Simulation summary

melilite-type dicalcium magnesium disilicate; GGA-PBE (remark: of the electrons alone, at long wavelengths); refr. index 1.70; optical birefringence 0.0118 [measured: refractive index 1.633 (akermanite, single crystal, at 589 nm, single listed index), size of the birefringence 0.006 (åkermanite)]
RbTbSe2 (R-3m); optB88-vdW; atomic volume 30.7 Å³ per atom [measured: volume 30.37 Å³/atom (153 K, diffraction)]